DFT results

MACE-MPA-0 (machine-learned potential) run on Sr2Ni2InSn5 (Amm2) finished: cell volume per atom = 25.1 Å^3/atom
r²SCAN run on BaMgSi (P4/nmm) finished: cell volume per atom = 28.3 Å^3/atom; vs experimental value: volume = 27.88 Å³/atom (diffraction)